Relaxed structures from a DFT study of Fe on Cu's site in Cu2O (Pn-3m)

They can include metastable forms and reference structures, such as a clean host or a free molecule. Learned potentials proposed many of the starting structures, and made any amorphous part.

A periodic cell (Cu35FeO18, charge +1, atomic moments summing to 4 μB), relaxed in r2SCAN with forces of up to 0.10 eV/Å left:
54
Lattice="0 -4.2466 -8.4931 -8.4931 0 4.2466 -4.2466 8.4931 0" pbc="T T T"
O -3.195 1.08 -7.458
Cu -4.232 -2.129 -6.396
Cu -2.141 0.019 -6.386
Cu -4.247 2.168 -6.412
Cu -6.316 4.237 -6.424
O -5.289 -1.063 -5.334
O -1.081 -1.056 -5.336
O -9.546 3.216 -5.292
O -5.285 3.205 -5.31
Cu -6.355 -2.118 -4.266
Cu -4.238 -0.001 -4.258
Cu -6.354 2.14 -4.257
Fe -8.487 -4.244 -4.249
Cu -2.116 -2.109 -4.245
Cu -8.48 0.005 -4.243
Cu -10.647 2.184 -4.247
Cu -8.482 4.272 -4.223
Cu -4.222 4.255 -4.235
O -7.418 -3.176 -3.192
O -7.423 1.084 -3.197
O -3.183 1.064 -3.189
O -7.4 5.32 -3.168
Cu -8.505 -2.128 -2.135
Cu -4.241 -2.122 -2.125
Cu -6.377 0.006 -2.14
Cu -2.118 0.005 -2.124
Cu -8.482 2.127 -2.117
Cu -4.252 2.12 -2.131
Cu -10.613 4.242 -2.124
Cu -6.356 4.241 -2.109
Cu -4.225 6.377 -2.114
O -5.331 -1.072 -1.082
O -9.55 3.183 -1.058
O -5.311 3.163 -1.052
O -5.311 7.426 -1.056
Cu -8.511 -0.008 -0.013
Cu -4.249 -0.024 -0.027
Cu -10.613 2.123 -0.001
Cu -6.38 2.107 0.008
Cu -2.086 2.063 -0.001
Cu -8.494 4.248 0.007
Cu -4.255 4.243 -0.006
Cu -10.616 6.357 -0.005
Cu -6.375 6.368 0.016
O -3.186 1.031 1.043
O -7.448 1.042 1.063
O -11.651 5.304 1.086
O -7.443 5.313 1.081
Cu -10.593 4.229 2.137
Cu -6.366 4.248 2.12
Cu -8.501 6.376 2.146
Cu -6.415 0.011 2.175
Cu -8.486 2.08 2.164
O -9.54 3.168 3.209

A periodic cell (Cu35FeO18, charge +3), relaxed in r2SCAN with forces of up to 0.14 eV/Å left:
54
Lattice="0 -4.2466 -8.4931 -8.4931 0 4.2466 -4.2466 8.4931 0" pbc="T T T"
Fe -4.245 4.002 -8.247
O -3.207 1.034 -7.427
Cu -4.236 -2.161 -6.412
Cu -2.135 -0.02 -6.371
Cu -4.252 2.169 -6.402
Cu -6.281 4.195 -6.448
O -5.291 -1.094 -5.34
O -1.048 -1.067 -5.315
O -9.565 3.189 -5.257
O -5.294 3.19 -5.258
Cu -6.37 -2.157 -4.29
Cu -4.253 -0.015 -4.265
Cu -2.086 -2.11 -4.219
Cu -8.493 -0.023 -4.224
Cu -6.381 2.139 -4.213
Cu -2.137 2.135 -4.238
Cu -10.727 2.215 -4.212
Cu -8.511 4.266 -4.193
Cu -4.223 4.258 -4.209
O -7.488 -3.202 -3.263
O -7.469 1.082 -3.171
O -3.201 1.054 -3.194
O -7.407 5.328 -3.168
Cu -10.693 4.206 -2.173
Cu -8.47 -2.119 -2.14
Cu -4.258 -2.121 -2.133
Cu -6.423 -0.026 -2.143
Cu -2.107 0.047 -2.107
Cu -8.516 2.15 -2.094
Cu -4.265 2.124 -2.142
Cu -6.363 4.285 -2.072
Cu -4.256 6.41 -2.083
O -5.355 -1.088 -1.087
O -9.588 3.225 -1.051
O -5.324 3.163 -1.057
O -5.282 7.516 -1.018
Cu -4.247 -0.071 -0.022
Cu -8.5 -0.001 0.013
Cu -2.077 2.031 0.006
Cu -6.382 2.109 0.016
Cu -4.286 4.236 0.007
Cu -8.497 4.276 0.015
Cu -10.649 6.335 -0.024
Cu -6.317 6.425 0.069
O -3.177 0.987 1.046
O -7.432 1.043 1.087
O -11.676 5.325 1.119
O -7.422 5.338 1.085
Cu -8.493 2.128 2.123
Cu -6.367 4.238 2.123
Cu -6.407 0 2.202
Cu -10.607 4.237 2.154
Cu -8.497 6.38 2.167
O -9.555 3.157 3.212

A periodic cell (Cu35FeO18, charge +3, atomic moments summing to 4 μB), relaxed in r2SCAN with forces of up to 0.15 eV/Å left:
54
Lattice="0 -4.2466 -8.4931 -8.4931 0 4.2466 -4.2466 8.4931 0" pbc="T T T"
O -3.204 1.083 -7.465
Cu -4.233 -2.137 -6.403
Cu -2.143 0.024 -6.396
Cu -4.243 2.175 -6.422
Cu -6.339 4.24 -6.41
O -5.293 -1.073 -5.34
O -1.081 -1.05 -5.345
O -9.542 3.221 -5.283
O -5.277 3.216 -5.32
Cu -6.353 -2.134 -4.27
Cu -2.117 -2.098 -4.25
Cu -4.244 -0.006 -4.27
Cu -6.344 2.152 -4.26
Cu -8.47 0.007 -4.236
Cu -10.636 2.176 -4.24
Cu -8.471 4.28 -4.223
Cu -4.214 4.26 -4.241
O -7.415 -3.189 -3.186
O -7.416 1.096 -3.199
O -3.197 1.066 -3.204
O -7.39 5.327 -3.166
Cu -8.49 -2.115 -2.138
Cu -4.243 -2.123 -2.125
Cu -6.377 0.002 -2.149
Cu -2.139 0 -2.136
Cu -8.466 2.139 -2.113
Cu -4.267 2.109 -2.136
Cu -10.592 4.25 -2.113
Cu -6.355 4.245 -2.1
Cu -4.243 6.363 -2.111
O -5.343 -1.081 -1.084
O -5.315 7.44 -1.063
O -9.535 3.182 -1.045
O -5.317 3.152 -1.049
Cu -8.519 -0.013 -0.007
Cu -4.261 -0.034 -0.028
Cu -10.613 2.124 -0.001
Cu -6.389 2.096 0.012
Cu -2.097 2.07 -0.009
Cu -4.263 4.241 -0.012
Cu -8.487 4.254 0.02
Cu -10.616 6.345 0.001
Cu -6.376 6.383 0.021
O -3.19 1.025 1.033
O -7.457 1.031 1.072
O -11.653 5.298 1.096
O -7.438 5.322 1.089
Cu -10.591 4.225 2.148
Cu -6.365 4.248 2.121
Cu -6.393 0.007 2.161
Cu -8.491 2.072 2.174
Cu -8.499 6.383 2.152
O -9.53 3.166 3.216
Fe -8.49 0.007 4.242

A periodic cell (Cu35FeO18, charge -1, atomic moments summing to 2.1 μB), relaxed in r2SCAN:
54
Lattice="0 -4.2466 -8.4931 -8.4931 0 4.2466 -4.2466 8.4931 0" pbc="T T T"
O -3.168 1.054 -7.419
Cu -4.237 -2.121 -6.37
Cu -2.131 -0.019 -6.353
Cu -4.238 2.148 -6.386
Cu -6.322 4.234 -6.392
O -5.305 -1.057 -5.321
O -1.07 -1.081 -5.294
O -9.552 3.192 -5.318
O -5.303 3.167 -5.278
Cu -6.397 -2.161 -4.336
Cu -8.5 -0.006 -4.262
Fe -8.483 -4.241 -4.243
Cu -2.137 -2.139 -4.242
Cu -4.242 -0.014 -4.237
Cu -6.376 2.11 -4.229
Cu -2.123 2.12 -4.245
Cu -10.635 2.155 -4.244
Cu -8.495 4.244 -4.246
Cu -4.247 4.247 -4.233
O -7.417 -3.166 -3.175
O -7.45 1.044 -3.184
O -3.18 1.058 -3.181
O -7.438 5.299 -3.172
Cu -10.636 4.18 -2.162
Cu -8.55 -2.151 -2.142
Cu -4.243 -2.122 -2.123
Cu -6.367 0.011 -2.121
Cu -2.093 0.064 -2.081
Cu -8.495 2.116 -2.118
Cu -4.242 2.127 -2.129
Cu -6.366 4.235 -2.128
Cu -4.182 6.399 -2.108
O -5.294 -1.049 -1.075
O -9.557 3.18 -1.061
O -5.286 3.201 -1.065
O -5.3 7.422 -1.067
Cu -8.489 -0.001 -0.017
Cu -4.236 0.004 0.002
Cu -6.359 2.135 -0.019
Cu -2.094 2.093 -0.005
Cu -8.495 4.261 -0.015
Cu -4.236 4.254 0.011
Cu -10.595 6.386 -0.008
Cu -6.331 6.413 0.082
O -7.43 1.075 1.03
O -11.665 5.329 1.042
O -3.176 1.057 1.072
O -7.431 5.312 1.061
Cu -6.4 0.017 2.142
Cu -8.493 2.099 2.136
Cu -10.603 4.268 2.099
Cu -6.369 4.251 2.118
Cu -8.498 6.369 2.119
O -9.565 3.195 3.165

A periodic cell (Cu35FeO18, atomic moments summing to 3 μB), relaxed in r2SCAN with forces of up to 0.11 eV/Å left:
54
Lattice="0 -4.2466 -8.4931 -8.4931 0 4.2466 -4.2466 8.4931 0" pbc="T T T"
O -3.181 1.063 -7.433
Cu -4.248 -2.131 -6.383
Cu -2.14 -0.009 -6.374
Cu -4.241 2.124 -6.359
Cu -6.362 4.238 -6.373
O -5.302 -1.065 -5.321
O -1.076 -1.07 -5.318
O -9.534 3.206 -5.306
O -5.295 3.191 -5.285
Cu -6.394 -2.156 -4.318
Cu -8.491 0.002 -4.257
Cu -4.242 -0.006 -4.25
Fe -8.486 -4.245 -4.248
Cu -2.126 -2.118 -4.241
Cu -6.357 2.13 -4.231
Cu -10.621 2.153 -4.247
Cu -4.229 4.246 -4.225
Cu -8.472 4.258 -4.237
O -7.422 -3.18 -3.181
O -7.435 1.065 -3.193
O -3.185 1.065 -3.188
O -7.412 5.315 -3.164
Cu -10.629 4.193 -2.153
Cu -8.544 -2.151 -2.148
Cu -4.242 -2.121 -2.125
Cu -6.375 0.009 -2.135
Cu -2.103 0.053 -2.096
Cu -8.489 2.12 -2.12
Cu -4.245 2.127 -2.129
Cu -6.359 4.24 -2.115
Cu -4.187 6.399 -2.1
O -5.32 -1.065 -1.086
O -9.548 3.182 -1.06
O -5.3 3.182 -1.057
O -5.306 7.429 -1.067
Cu -8.503 0.001 -0.023
Cu -4.259 -0.01 -0.012
Cu -10.613 2.124 0
Cu -6.377 2.118 -0.018
Cu -2.112 2.093 -0.002
Cu -4.244 4.245 0.008
Cu -8.489 4.255 0
Cu -10.606 6.366 -0.009
Cu -6.337 6.405 0.067
O -7.437 1.056 1.037
O -3.198 1.041 1.059
O -11.656 5.318 1.068
O -7.43 5.314 1.07
Cu -6.37 0.009 2.124
Cu -8.492 2.124 2.111
Cu -6.365 4.248 2.121
Cu -10.594 4.257 2.125
Cu -8.485 6.378 2.133
O -9.553 3.183 3.183

A periodic cell (Cu35FeO18, charge +2, atomic moments summing to 0.9 μB), relaxed in r2SCAN:
54
Lattice="0 -4.2466 -8.4931 -8.4931 0 4.2466 -4.2466 8.4931 0" pbc="T T T"
O -3.189 1.061 -7.456
Cu -4.241 -2.137 -6.391
Cu -6.359 -0.011 -6.366
Cu -2.144 -0.016 -6.399
Cu -4.244 2.164 -6.423
Cu -6.32 4.223 -6.43
O -5.29 -1.074 -5.319
O -1.077 -1.064 -5.33
O -9.539 3.205 -5.308
O -5.281 3.195 -5.303
Cu -6.382 -2.158 -4.31
Cu -4.238 -0.008 -4.251
Cu -10.642 2.161 -4.265
Cu -2.117 -2.117 -4.247
Cu -8.484 -0.001 -4.243
Cu -6.343 2.138 -4.24
Cu -8.483 4.262 -4.234
Cu -4.225 4.257 -4.239
O -7.437 -3.192 -3.199
O -7.429 1.08 -3.2
O -3.179 1.072 -3.202
O -7.407 5.314 -3.173
Cu -10.624 4.211 -2.151
Cu -8.512 -2.134 -2.138
Cu -4.244 -2.124 -2.132
Cu -6.378 0.013 -2.141
Cu -2.105 0.048 -2.111
Cu -8.48 2.13 -2.119
Cu -4.253 2.121 -2.141
Cu -6.361 4.231 -2.122
Cu -4.217 6.378 -2.121
O -5.327 -1.069 -1.094
O -9.544 3.192 -1.063
O -5.31 3.165 -1.061
O -5.315 7.422 -1.07
Cu -8.504 -0.012 -0.018
Cu -4.252 -0.023 -0.03
Cu -10.607 2.132 -0.009
Cu -6.392 2.105 -0.02
Cu -2.097 2.072 -0.002
Cu -4.253 4.241 -0.014
Cu -8.486 4.255 0.002
Cu -10.611 6.359 -0.018
Fe -4.254 8.484 -0.009
Cu -6.348 6.393 0.065
O -7.45 1.049 1.047
O -3.196 1.029 1.046
O -11.649 5.31 1.072
O -7.426 5.301 1.082
Cu -10.586 4.258 2.141
Cu -8.486 6.371 2.136
Cu -6.414 0.003 2.159
Cu -8.494 2.074 2.166
O -9.547 3.178 3.2

A periodic cell (Cu35FeO18, charge +2, atomic moments summing to 2.9 μB), relaxed in r2SCAN:
54
Lattice="0 -4.2466 -8.4931 -8.4931 0 4.2466 -4.2466 8.4931 0" pbc="T T T"
O -3.194 1.076 -7.458
Cu -4.231 -2.131 -6.392
Cu -2.141 0.011 -6.39
Cu -4.243 2.163 -6.414
Cu -6.324 4.23 -6.426
O -5.293 -1.067 -5.332
O -1.079 -1.055 -5.333
O -9.544 3.214 -5.292
O -5.283 3.199 -5.315
Cu -6.366 -2.13 -4.278
Cu -4.241 -0.009 -4.255
Cu -6.348 2.135 -4.255
Cu -2.116 -2.11 -4.247
Cu -8.481 0.004 -4.238
Cu -10.643 2.179 -4.249
Cu -8.479 4.271 -4.227
Cu -4.223 4.253 -4.239
O -7.42 -3.181 -3.186
O -7.421 1.083 -3.194
O -3.188 1.066 -3.194
O -7.402 5.322 -3.17
Cu -8.502 -2.126 -2.13
Cu -4.242 -2.122 -2.125
Cu -6.376 0.008 -2.133
Cu -2.12 0.015 -2.124
Cu -8.476 2.129 -2.115
Cu -4.258 2.119 -2.134
Cu -10.612 4.234 -2.125
Cu -6.358 4.24 -2.116
Cu -4.228 6.376 -2.119
O -5.329 -1.073 -1.08
O -9.545 3.183 -1.054
O -5.314 3.164 -1.055
O -5.31 7.43 -1.063
Cu -8.51 -0.006 -0.009
Cu -4.253 -0.023 -0.023
Cu -10.613 2.124 0
Cu -6.385 2.112 0.007
Cu -2.09 2.067 0
Cu -4.253 4.243 -0.011
Cu -8.491 4.257 0.005
Cu -10.616 6.358 -0.003
Cu -6.364 6.379 0.028
O -3.187 1.032 1.044
O -7.449 1.047 1.067
O -11.653 5.303 1.083
O -7.438 5.316 1.081
Cu -10.593 4.236 2.141
Cu -6.365 4.248 2.121
Cu -8.501 6.377 2.143
Cu -6.407 0.016 2.178
Cu -8.49 2.083 2.165
O -9.54 3.17 3.209
Fe -8.487 0.001 4.244

A periodic cell (Cu79FeO40, charge +1, atomic moments summing to 4 μB), relaxed in r2SCAN:
120
Lattice="4.2466 8.4931 8.4931 8.4931 -4.2466 8.4931 4.2466 8.4931 -8.4931" pbc="T T T"
Cu 6.373 6.371 -4.244
Cu 4.257 8.502 -4.237
Cu 6.374 10.619 -4.242
O 5.298 5.314 -3.196
O 5.316 9.561 -3.176
Cu 6.36 4.246 -2.14
Cu 2.128 4.258 -2.133
Cu 4.244 6.377 -2.129
Cu 8.491 6.365 -2.127
Cu 6.377 8.494 -2.117
Cu 8.502 10.608 -2.121
Cu 6.369 12.733 -2.125
O 3.191 3.193 -1.075
O 7.438 7.426 -1.059
O 7.429 11.668 -1.067
Fe 0.001 0.001 -0.001
Cu 2.136 2.131 -0.01
Cu 6.37 2.123 0
Cu 8.481 4.23 -0.015
Cu 4.252 4.25 -0.004
Cu 10.649 6.318 0
Cu 6.372 6.366 -0.001
Cu 4.246 8.493 0
Cu 8.494 8.49 0.002
Cu 6.367 10.612 0.001
Cu 8.483 12.733 -0.009
O 9.553 5.282 1.047
O 9.537 13.815 1.042
O 1.071 1.07 1.064
O 5.32 1.068 1.08
O 5.315 5.304 1.063
O 5.309 9.549 1.066
O 9.553 9.554 1.06
Cu 2.131 -0.001 2.131
Cu 4.253 2.13 2.134
Cu 8.49 2.119 2.133
Cu 6.375 4.244 2.126
Cu 10.659 4.241 2.077
Cu 4.247 6.365 2.118
Cu 8.502 6.355 2.117
Cu 12.726 6.372 2.123
Cu 6.372 8.485 2.123
Cu 10.61 8.493 2.123
Cu 8.488 10.612 2.123
Cu 6.364 12.727 2.132
Cu 10.602 12.755 2.11
Cu 8.489 14.894 2.092
O 3.19 -1.06 3.193
O 3.181 3.188 3.185
O 7.436 3.186 3.192
O 11.694 3.199 3.183
O 7.441 7.423 3.178
O 11.669 7.43 3.187
O 7.427 11.669 3.192
O 11.66 11.688 3.172
Cu 10.623 2.13 4.239
Cu 4.25 4.245 4.247
Cu 6.377 6.365 4.238
Cu 8.491 8.49 4.241
Cu 12.736 8.494 4.246
Cu 10.609 10.619 4.237
Cu 8.487 12.739 4.242
Cu 12.73 12.739 4.237
Cu 4.256 0 4.256
Cu 8.498 0 4.251
Cu 6.377 2.12 4.255
Cu 8.495 4.248 4.252
Cu 10.609 6.373 4.255
Cu 6.362 10.609 4.255
O 5.325 1.051 5.32
O 9.558 1.07 5.301
O 5.317 5.308 5.306
O 9.546 5.316 5.315
O 5.292 9.54 5.311
O 9.551 9.552 5.301
O 13.805 9.551 5.308
O 13.796 13.798 5.301
Cu 8.496 -2.155 6.402
Cu 6.383 -0.017 6.383
Cu 8.497 2.127 6.37
Cu 6.375 4.245 6.37
Cu 10.613 4.253 6.37
Cu 4.261 6.368 6.37
Cu 8.484 6.383 6.376
Cu 12.739 6.373 6.375
Cu 6.327 8.497 6.417
Cu 10.611 8.494 6.367
Cu 8.496 10.619 6.359
Cu 12.733 10.609 6.359
Cu 14.856 12.74 6.363
O 7.432 3.185 7.434
O 11.677 3.19 7.427
O 11.672 7.435 7.431
O 7.433 7.456 7.446
O 11.666 11.67 7.413
O 15.917 11.669 7.43
O 7.448 -1.076 7.451
Cu 8.502 0.006 8.501
Cu 6.369 2.123 8.493
Cu 10.619 2.127 8.492
Cu 8.492 4.249 8.491
Cu 6.337 6.42 8.494
Cu 10.614 6.372 8.493
Cu 8.506 8.509 8.508
Cu 12.735 8.489 8.497
Cu 14.851 10.608 8.502
O 9.557 1.07 9.56
O 9.548 5.313 9.552
O 13.796 9.546 9.566
Cu 10.617 0.006 10.617
Cu 8.484 2.131 10.614
Cu 10.608 4.245 10.61
Cu 8.495 6.372 10.62
Cu 12.741 6.361 10.622
Cu 10.626 8.492 10.632
O 11.67 3.177 11.669
O 11.687 7.424 11.689
Cu 10.612 2.121 12.735
Cu 12.729 4.237 12.73
Cu 10.613 6.368 12.737

A periodic cell (Cu79FeO40, atomic moments summing to 3 μB), relaxed in r2SCAN:
120
Lattice="4.2466 8.4931 8.4931 8.4931 -4.2466 8.4931 4.2466 8.4931 -8.4931" pbc="T T T"
Cu 6.371 6.365 -4.243
Cu 4.25 8.494 -4.233
Cu 6.37 10.619 -4.245
O 5.306 5.309 -3.181
O 5.312 9.562 -3.18
Cu 6.369 4.243 -2.128
Cu 4.245 6.369 -2.118
Cu 8.489 6.374 -2.122
Cu 6.371 8.496 -2.119
Cu 8.493 10.62 -2.122
Cu 6.376 12.746 -2.118
O 3.186 3.182 -1.078
O 7.427 7.43 -1.057
O 7.435 11.683 -1.058
Cu 2.107 2.102 -0.054
Fe 0.002 0 0
Cu 6.37 2.123 0
Cu 4.24 4.24 -0.005
Cu 8.483 4.242 -0.002
Cu 6.364 6.366 0.001
Cu 10.622 6.351 -0.002
Cu 4.247 8.493 0
Cu 8.491 8.49 0
Cu 6.372 10.62 0.001
Cu 8.499 12.736 0.006
O 1.071 1.073 1.07
O 5.309 1.067 1.069
O 5.301 5.3 1.056
O 9.541 5.299 1.063
O 5.31 9.555 1.057
O 9.555 9.551 1.058
O 9.561 13.792 1.066
Cu 2.111 -0.045 2.105
Cu 4.24 2.124 2.125
Cu 8.49 2.125 2.137
Cu 6.364 4.244 2.123
Cu 10.627 4.237 2.117
Cu 4.242 6.362 2.119
Cu 8.484 6.363 2.121
Cu 12.693 6.354 2.109
Cu 6.37 8.491 2.118
Cu 10.61 8.49 2.124
Cu 8.497 10.613 2.122
Cu 6.373 12.74 2.134
Cu 10.622 12.732 2.123
Cu 8.496 14.86 2.134
O 3.188 -1.072 3.186
O 3.179 3.185 3.182
O 7.425 3.189 3.191
O 11.683 3.182 3.208
O 7.432 7.433 3.182
O 11.671 7.434 3.19
O 7.441 11.677 3.185
O 11.686 11.677 3.187
Cu 4.242 -0.001 4.245
Cu 8.489 -0.003 4.247
Cu 4.244 4.246 4.246
Cu 8.494 4.247 4.248
Cu 6.375 6.369 4.244
Cu 10.611 6.369 4.25
Cu 8.492 8.492 4.246
Cu 12.742 8.493 4.248
Cu 6.37 10.615 4.235
Cu 10.621 10.615 4.243
Cu 8.497 12.741 4.246
Cu 12.744 12.739 4.249
Cu 6.366 2.124 4.251
Cu 10.615 2.124 4.259
O 5.3 1.062 5.306
O 9.544 1.062 5.309
O 5.315 5.305 5.303
O 9.554 5.306 5.312
O 5.303 9.557 5.287
O 9.562 9.55 5.303
O 13.807 9.554 5.311
O 13.798 13.81 5.308
Cu 8.489 -2.122 6.36
Cu 6.363 0.006 6.371
Cu 10.613 -0.001 6.36
Cu 8.488 2.125 6.373
Cu 6.376 4.249 6.37
Cu 10.616 4.247 6.376
Cu 4.293 6.385 6.386
Cu 8.502 6.375 6.374
Cu 12.744 6.377 6.375
Cu 6.359 8.502 6.378
Cu 10.623 8.495 6.371
Cu 8.496 10.614 6.356
Cu 12.746 10.615 6.369
Cu 14.876 12.783 6.389
O 7.424 -1.054 7.428
O 7.431 3.188 7.437
O 11.677 3.184 7.436
O 7.446 7.439 7.432
O 11.685 7.439 7.437
O 11.678 11.672 7.425
O 15.918 11.667 7.424
Cu 8.486 0.003 8.488
Cu 6.369 2.123 8.494
Cu 10.615 2.119 8.493
Cu 8.495 4.248 8.493
Cu 6.364 6.387 8.496
Cu 10.623 6.373 8.493
Cu 8.504 8.497 8.496
Cu 12.747 8.499 8.499
Cu 14.881 10.637 8.547
O 9.551 1.055 9.552
O 9.56 5.309 9.55
O 13.801 9.557 9.571
Cu 10.61 -0.007 10.611
Cu 8.493 2.119 10.615
Cu 10.615 4.242 10.613
Cu 8.498 6.364 10.616
Cu 12.742 6.37 10.612
Cu 10.617 8.496 10.621
O 11.674 3.177 11.674
O 11.68 7.429 11.675
Cu 10.616 2.121 12.739
Cu 12.737 4.245 12.727
Cu 10.615 6.373 12.737

A periodic cell (Cu35FeO18, charge +1, net moment 4 μB), relaxed in HSE06:
54
Lattice="0 -4.2466 -8.4931 -8.4931 0 4.2466 -4.2466 8.4931 0" pbc="T T T"
O -3.198 1.085 -7.463
Cu -4.225 -2.131 -6.398
Cu -2.14 0.024 -6.388
Cu -4.242 2.157 -6.407
Cu -6.332 4.241 -6.408
O -5.284 -1.063 -5.339
O -1.085 -1.051 -5.331
O -9.556 3.219 -5.288
O -5.283 3.209 -5.325
Cu -6.341 -2.108 -4.26
Cu -4.24 0.001 -4.262
Cu -6.352 2.144 -4.262
Fe -8.488 -4.245 -4.249
Cu -2.12 -2.109 -4.246
Cu -8.476 0.007 -4.241
Cu -10.642 2.172 -4.246
Cu -8.48 4.27 -4.223
Cu -4.223 4.255 -4.237
O -7.412 -3.173 -3.184
O -7.418 1.086 -3.199
O -3.19 1.069 -3.193
O -7.403 5.32 -3.167
Cu -8.495 -2.109 -2.121
Cu -4.242 -2.122 -2.125
Cu -6.374 0.009 -2.139
Cu -2.136 -0.002 -2.139
Cu -8.479 2.126 -2.118
Cu -4.255 2.121 -2.13
Cu -10.595 4.249 -2.11
Cu -6.359 4.239 -2.11
Cu -4.236 6.357 -2.127
O -5.329 -1.072 -1.082
O -9.543 3.178 -1.055
O -5.315 3.161 -1.05
O -5.318 7.422 -1.064
Cu -8.51 -0.007 -0.011
Cu -4.252 -0.023 -0.026
Cu -10.613 2.123 -0.001
Cu -6.381 2.103 0.013
Cu -2.091 2.076 -0.003
Cu -8.493 4.246 0.012
Cu -4.258 4.241 -0.009
Cu -10.612 6.357 -0.004
Cu -6.39 6.357 0.01
O -3.176 1.028 1.04
O -7.45 1.038 1.077
O -11.647 5.299 1.081
O -7.448 5.312 1.088
Cu -10.593 4.224 2.138
Cu -6.366 4.248 2.121
Cu -8.507 6.378 2.148
Cu -6.4 0.006 2.159
Cu -8.491 2.09 2.158
O -9.535 3.163 3.213

A periodic cell (Cu35FeO18, net moment 3 μB), relaxed in HSE06:
54
Lattice="0 -4.2466 -8.4931 -8.4931 0 4.2466 -4.2466 8.4931 0" pbc="T T T"
O -3.182 1.061 -7.429
Cu -4.249 -2.13 -6.38
Cu -2.135 -0.009 -6.372
Cu -4.242 2.124 -6.36
Cu -6.365 4.238 -6.366
O -5.302 -1.062 -5.321
O -1.077 -1.068 -5.311
O -9.535 3.201 -5.31
O -5.299 3.187 -5.283
Cu -6.379 -2.14 -4.294
Cu -8.495 0.003 -4.255
Cu -4.244 -0.001 -4.253
Fe -8.488 -4.246 -4.247
Cu -2.128 -2.123 -4.242
Cu -10.618 2.144 -4.246
Cu -6.363 2.127 -4.231
Cu -4.232 4.247 -4.229
Cu -8.474 4.254 -4.241
O -7.419 -3.177 -3.175
O -7.436 1.061 -3.19
O -3.188 1.068 -3.19
O -7.418 5.311 -3.167
Cu -8.529 -2.136 -2.134
Cu -4.243 -2.122 -2.125
Cu -6.373 0.006 -2.133
Cu -2.116 0.036 -2.112
Cu -8.49 2.119 -2.122
Cu -4.244 2.128 -2.127
Cu -10.615 4.21 -2.136
Cu -6.36 4.243 -2.117
Cu -4.202 6.385 -2.115
O -5.314 -1.062 -1.082
O -9.545 3.179 -1.057
O -5.298 3.186 -1.06
O -5.311 7.426 -1.073
Cu -8.5 0.001 -0.019
Cu -4.257 -0.006 -0.008
Cu -10.613 2.124 0
Cu -6.37 2.121 -0.018
Cu -2.115 2.103 -0.003
Cu -8.488 4.249 0.003
Cu -4.24 4.244 0.006
Cu -10.604 6.371 -0.008
Cu -6.352 6.388 0.044
O -7.433 1.061 1.035
O -3.196 1.045 1.062
O -11.655 5.316 1.061
O -7.43 5.311 1.07
Cu -6.366 0.009 2.118
Cu -8.491 2.123 2.111
Cu -6.366 4.248 2.121
Cu -10.598 4.257 2.123
Cu -8.483 6.378 2.13
O -9.552 3.185 3.179

A periodic cell (Cu35FeO18, charge +3), relaxed in HSE06 with forces of up to 0.14 eV/Å left:
54
Lattice="0 -4.2466 -8.4931 -8.4931 0 4.2466 -4.2466 8.4931 0" pbc="T T T"
Fe -4.252 4.208 -8.443
O -3.222 1.08 -7.457
Cu -4.219 -2.146 -6.381
Cu -6.379 -0.014 -6.355
Cu -2.148 0.021 -6.388
Cu -4.256 2.198 -6.448
Cu -6.295 4.233 -6.44
O -5.29 -1.083 -5.324
O -1.081 -1.048 -5.325
O -9.575 3.211 -5.265
O -5.281 3.202 -5.318
Cu -6.351 -2.153 -4.264
Cu -4.248 -0.011 -4.255
Cu -6.35 2.136 -4.256
Cu -2.112 -2.109 -4.239
Cu -8.483 0.003 -4.224
Cu -2.124 2.116 -4.23
Cu -10.694 2.198 -4.237
Cu -8.494 4.273 -4.212
Cu -4.232 4.26 -4.233
O -7.423 -3.186 -3.172
O -7.423 1.088 -3.188
O -3.199 1.056 -3.188
O -7.404 5.324 -3.168
Cu -8.464 -2.096 -2.11
Cu -6.384 0.001 -2.129
Cu -2.144 0 -2.104
Cu -8.478 2.134 -2.106
Cu -4.273 2.1 -2.122
Cu -10.593 4.249 -2.104
Cu -6.372 4.232 -2.104
Cu -8.497 6.365 -2.115
Cu -4.286 6.351 -2.121
O -5.344 -1.084 -1.066
O -5.332 3.145 -1.044
O -9.546 3.175 -1.031
O -5.328 7.419 -1.037
Cu -8.517 -0.017 0.016
Cu -4.254 -0.043 -0.012
Cu -2.074 2.047 0.016
Cu -6.401 2.099 0.031
Cu -8.498 4.239 0.037
Cu -4.275 4.232 -0.008
Cu -10.634 6.354 0.012
Cu -6.409 6.374 0.035
O -3.176 1.016 1.046
O -7.464 1.038 1.099
O -11.668 5.3 1.1
O -7.459 5.31 1.107
Cu -6.448 0.001 2.216
Cu -8.497 2.048 2.222
Cu -10.613 4.222 2.163
Cu -8.533 6.372 2.162
O -9.544 3.16 3.23

A periodic cell (Cu35FeO18, charge +3, net moment 6 μB), relaxed in HSE06:
54
Lattice="0 -4.2466 -8.4931 -8.4931 0 4.2466 -4.2466 8.4931 0" pbc="T T T"
Fe -4.253 4.228 -8.465
O -3.211 1.067 -7.443
Cu -4.228 -2.136 -6.383
Cu -6.376 -0.012 -6.358
Cu -2.163 0.02 -6.356
Cu -4.252 2.132 -6.377
Cu -6.351 4.231 -6.384
O -5.282 -1.065 -5.312
O -1.092 -1.041 -5.309
O -9.57 3.203 -5.273
O -5.298 3.188 -5.303
Cu -4.254 0 -4.251
Cu -6.323 2.088 -4.251
Cu -6.352 -2.126 -4.246
Cu -2.16 -2.076 -4.24
Cu -8.482 -0.002 -4.226
Cu -2.127 2.118 -4.234
Cu -10.652 2.151 -4.232
Cu -4.239 4.248 -4.231
Cu -8.486 4.254 -4.222
O -7.423 -3.182 -3.162
O -7.402 1.065 -3.184
O -3.22 1.062 -3.191
O -7.421 5.326 -3.172
Cu -8.494 -2.102 -2.099
Cu -6.348 -0.007 -2.133
Cu -2.155 -0.006 -2.125
Cu -8.465 2.12 -2.116
Cu -4.284 2.115 -2.11
Cu -10.593 4.244 -2.094
Cu -6.402 4.244 -2.094
Cu -4.257 6.344 -2.122
Cu -8.498 6.367 -2.115
O -5.328 -1.087 -1.056
O -5.329 7.418 -1.055
O -9.527 3.172 -1.034
O -5.351 3.167 -1.043
Cu -8.511 -0.006 0.013
Cu -4.265 -0.018 -0.002
Cu -2.105 2.084 0.01
Cu -6.432 2.152 0.028
Cu -8.488 4.223 0.03
Cu -4.274 4.234 0
Cu -10.593 6.321 0.016
Cu -6.402 6.358 0.024
O -3.181 1.029 1.053
O -7.449 1.051 1.085
O -11.659 5.286 1.086
O -7.467 5.296 1.092
Cu -10.594 4.218 2.133
Cu -6.397 0.003 2.163
Cu -8.5 2.108 2.154
Cu -8.524 6.366 2.163
O -9.548 3.167 3.219
